Compound & Space group & System & Method & Remark & Result & observed \\
\hline
V2CrS4Se2 & P3m1 & - & rev-vdW-DF2 & - & calculated bandgap energy 0.00 eV & - \\
tetragonal cesium tetrabromomanganate (Cs$_{2}$MnBr$_{4}$) & I4/mmm & - & HSE06 & not the ground state & reciprocal of the direction-averaged inverse hole effective mass 0.552 m_0; G$_{Hill}$ 6.95 GPa; Young's modulus (Voigt–Reuss–Hill average) 18.10 GPa; elastic tensor component C$_{11}$ 28.77 GPa; elastic tensor component C$_{12}$ 7.73 GPa; elastic tensor component C$_{13}$ 9.15 GPa & - \\
orthorhombic Ni$_{2}$SbAsO$_{8}$ & Imm2 & - & HSE06 & - & formation energy from the elements -1.16 eV per atom & - \\
monoclinic Cd$_{2}$TaN$_{3}$ & C2/m & +2.4% uniaxial strain along [100] & PBEsol & - & atomic volume 12.5 Å³/atom & - \\
monoclinic Pb$_{3}$Sn$_{3}$Se$_{4}$Te$_{2}$ & C2/m & - & PET-OMAD-S (machine-learned potential) & without LO-TO splitting & highest-frequency Γ mode without LO–TO splitting 136 cm⁻¹ & - \\
ScAlO3 perovskite & Pnma & - & PBEsol & - & atomic volume 9.3 Å³/atom & volume 9.30 Å³/atom (diffraction) \\
cubic LiZrRhGe & F$\bar{4}$3m & - & PBEsol & doubtful & electron band mass 5.08 m_0 & - \\
triclinic C$_{12}$H$_{10}$Cl$_{2}$HgN$_{2}$O$_{4}$ & P$\bar{1}$ & - & DSH & - & calculated bandgap energy 5.36 eV & - \\